{"formula": "K2Cu5(OH)4Cl8·2H2O", "sg": "Pc, monoclinic", "xc": "r2SCAN+U", "volume [Å³ per atom]": 15.4, "measured": "K2Cu5H8Cl8O6 (P21/c): volume = 15.51 Å³/atom (diffraction)"}